NaGeSi12C12H9 (space group P1)
functional: HSEsol
calculated energy band gap: 3.5 eV

sodium titanium sulfide Na8Ti8S31 (space group P1)
functional: DD-RSH-CAM
calculated energy band gap: 2.4 eV

magnesium platinum oxide Mg2Pt3O8 (space group P4332)
functional: HSE
calculated energy band gap: 2.8 eV

LiScHf5Zr14O39 (space group P1)
functional: HSE
calculated energy band gap: 2.2 eV

Ti3CBi (space group Cmcm)
functional: r²SCAN+rVV10
calculated energy band gap: 0.0 eV

LiAlSi7C8 (space group Cm)
functional: HSE
calculated energy band gap: 3.3 eV

SiO2 (space group P-62c)
functional: HSE
calculated energy band gap: 7.3 eV
measured: SiO2 (phase not stated): band gap = 9.0 eV (indirect)

Ba2Pt(OH)2S2 (space group C2/m)
functional: HSE
calculated energy band gap: 2.4 eV

B23C18N23 (space group Cm)
functional: HSE
calculated energy band gap: 1.4 eV

ScPd7 intermetallic (space group Fm-3m)
functional: r²SCAN
calculated energy band gap: 0.0 eV

Zn7Ga14Ge10N32 (space group Pm)
functional: HSE
calculated energy band gap: 2.9 eV

sodium tin phosphide NaSnP (space group R3m)
functional: HSE
calculated energy band gap: 1.0 eV
measured: NaSnP (P63mc): band gap = 0.95 eV (powder, diffuse reflectance)